Calculated properties

[DFT (r2SCAN)] NiCoSi2 in Pmm2, +4.5% shear strain between [001] and [010]: magnetization M = 0.12 μB per atom
[PBE+D3(BJ)] ε-indium(II) selenide in P-6m2: minimum optical phonon frequency ω_min at the Γ point (imaginary modes negative) = 14.87 cm-1
[PET-OMat-S (machine-learned potential)] titanium(IV) oxide-II: V/N = 10.5 A^3/atom [measured: TiO2 (P42/mnm): volume = 10.38 Å³/atom (diffraction)]
[DFT-PBE] Pb2ZrSnO6 in Pmm2 (remark: doubtful): directional harmonic mean hole mass ⟨1/mh*⟩⁻¹ = 1.764 m_e
[DFT-PBE] Pt in Fm-3m: V/N = 15.6 A^3/atom [measured: volume = 15.08 Å³/atom (diffraction)]
[DFT-PBEsol] Fe4Co3Pt in Cmmm: electronic density of states near the Fermi level (within about 0.2 eV) = 0.991 states/eV per atom, electron spin polarization in an energy window around EF = -69.15 %, maximum site-projected spin moment = 2.796 μB
[PW91] GeSe, sheet: computed Eg = 1.13 eV
[PW91] Ti2Zr3O10 in R-3m, at 2 GPa: electron band mass = 1.32 m_e
[PET-OMAD-S+D3(BJ) (machine-learned potential)] Bi2Te3 (dibismuth tritelluride) in Pnma: V/N = 30.8 A^3/atom [measured: Bi2Te3 (R-3m): volume = 33.95 Å³/atom (diffraction)]
[HSE06@PBE] BiSbS3, sheet, +0.8% biaxial strain in its plane (remark: doubtful): EA = 5.27 eV
[DFT-PBEsol] InAlPAs in Pmm2: V/N = 24.0 A^3/atom
[DFT-PBEsol] MoTi4N5 in C2/m, -1% biaxial strain in the (001) plane: longest Ti–X distance (X = first-shell neighbor) = 2.170 angstrom, out-of-plane strain normal to (001) = 0.722 %
[PET-MAD-S 1.6+D3(BJ) (machine-learned potential)] In4PAs2Sb in P3m1, P3m1 order with 40% unlike pairs: energy per atom referenced to the P3m1-ordered phase with 20% unlike pairs = -1.410 meV/atom
[LDA+U] MgGeSi2O6 in R3: directional harmonic mean hole mass ⟨1/mh*⟩⁻¹ = 1.237 m_e
[DFT-PBEsol] AgHg2GaS4 in Pmn21: density = 6.282 g/cm^3, mean NN distance = 2.391 angstrom, lattice parameter a = 8.097 angstrom, cell parameter along the b axis = 6.955 angstrom, unit cell dimension c = 6.638 angstrom, average distance from the Hg site to its 4 nearest neighbors = 2.550 angstrom
[PBE+D3+SOC] half-Heusler SnAuMg, +2.4% uniaxial strain along [110], other dimensions held: electronic density of states near the Fermi level (within about 0.2 eV) = 0.342 states/eV per atom, average vF = 9.223 10⁵ m/s